DFT results

Task: estimate the SevenNet-0 (machine-learned potential) result for 2H-indium arsenide ((0001) biaxial strain, ε = -2%) (remark: without LO-TO splitting).
Answer: highest phonon wavenumber at q = 0 (without LO–TO splitting) 195 cm^-1
As measured, InAs (P63mc) has a highest zone-centre phonon of 217.2 cm⁻¹ (nanostructure, 78 K, Raman scattering).

Task: estimate the PBE+D3(BJ) result for InNbS2Se2 (space group Pm) (ε_[001] = -0.75%, uniaxial).
Answer: distance from Se to its farthest first-shell neighbor 2.737 Å and average transverse strain 0.103 %